Measurements on BP (zinc blende, F-43m) at ambient pressure find a highest zone-centre phonon of 794 cm⁻¹ (300 K, Raman scattering).
Task: estimate the PBE result for zinc-blende BP (F-43m, cubic) (at 10 GPa) (remark: without LO-TO splitting).
Answer: highest-frequency Γ mode without LO–TO splitting 845 cm⁻¹

Q: What does LDA give for Ruddlesden-Popper Ba2SnO4 (I4/mmm) (at 1.5 GPa)?
A: The calculated E_g^dir is 3.183 eV.

Task: estimate the PBEsol result for beta-CoGa (on the lattice of CoAl) (remark: without LO-TO splitting).
Answer: highest-frequency Γ mode without LO–TO splitting 253 cm⁻¹

Task: estimate the PBE+D3 result for In₂GaN₃ (P-3m1, trigonal) (+3% biaxial strain in the (0001) plane).
Answer: volume 12.3 Å^3/atom

Task: estimate the MS2 result for Cs₂AgSbCl₆ double perovskite (at 4 GPa).
Answer: directionally averaged hole effective mass (harmonic mean) 0.332 m_0

Task: estimate the PBEsol result for ordered Mg₀.₅Zn₀.₅O (R-3m, rhombohedral) (-0.8% uniaxial strain along [1-100]).
Answer: volume 9.5 Å^3/atom

Q: What does r2SCAN give for Rh₃Ag (P4/mmm, tetragonal)?
A: The Debye temperature Θ_D from the average sound velocity is 388.3 K.

Q: What does PBEsol give for Cu3Au-type VIr₃?
A: The B_0 is 355 GPa.

Q: What does PBEsol give for NaNCO (R3m, rhombohedral)?
A: The C44 is 0.22 GPa.

In experiments on SiO2 (quartz, P3121), the band gap is 9.0 eV (approximate).
Q: What does r2SCAN give for β-cristobalite SiO2 (I-42d)?
A: The calculated energy gap is 6.53 eV.

As measured, In0.5Al0.5P (alloy, F-43m) has a smallest direct gap of 2.61 eV (film, 6e+17 carriers per cm³, p-type cladding layer in laser structure, photoreflectance).
Task: estimate the WC result for ordered In₀.₅Al₀.₅P (P-4m2, tetragonal) (-1.6% uniaxial strain along [110]).
Answer: calculated E_g^dir 1.631 eV

Task: estimate the HSE06 result for VFeSb (F-43m, cubic).
Answer: calculated E_g^dir 2.119 eV